Computed values

With r²SCAN+U, we obtain for TiRuO4 [P21/c] a mean atomic volume of 10.6 Å³/atom.
Calculations on Zr3Nb2Sn3 [I4/m] with r²SCAN yield a mean atomic volume of 21.1 Å³/atom.
Calculations on MnMo2Hf [P4/nmm, No. 129] with r²SCAN yield a mean atomic volume of 16.6 Å³/atom.
With r²SCAN, we obtain for AlNaTe2 [I-42d, No. 122] a mean atomic volume of 33.9 Å³/atom.
Calculations on Fe4Ni2Pt [P2/m] with r²SCAN yield a mean atomic volume of 12.1 Å³/atom.
Calculations on FeNiCuS4 [Imma, No. 74] with r²SCAN+rVV10 yield a mean atomic volume of 15.2 Å³/atom.
Calculations on ZrGe3 [Cmcm] with r²SCAN yield a mean atomic volume of 19.8 Å³/atom.
Calculations on Ti3C [Cm, No. 8] with r²SCAN yield a mean atomic volume of 14.2 Å³/atom.
Calculations on VRuAlO5 [P2/c, No. 13] with r²SCAN+U yield a mean atomic volume of 10.0 Å³/atom.
Calculations on Si2O3F2 [P6mm, No. 183] with r²SCAN yield a mean atomic volume of 16.6 Å³/atom.
With r²SCAN+rVV10, we obtain for Zn3Ag2SiAs4 [Pbca, No. 61] a mean atomic volume of 19.9 Å³/atom.
With r²SCAN, we obtain for Fe8Ge2Si9 [P-4c2, No. 116] a mean atomic volume of 12.7 Å³/atom.
With r²SCAN, we obtain for NiTaB [P-62m, No. 189] a mean atomic volume of 10.9 Å³/atom.
With r²SCAN+rVV10, we obtain for Bi3In4Na [P-3m1, No. 164] a mean atomic volume of 34.8 Å³/atom.
With r²SCANh, we obtain for NbO2 [Immm, No. 71] a mean atomic volume of 13.2 Å³/atom. In experiments on NbO2 (I41/a), the volume is 11.68 Å³/atom (diffraction).
With r²SCAN, we obtain for WNF [P3, No. 143] a mean atomic volume of 11.9 Å³/atom.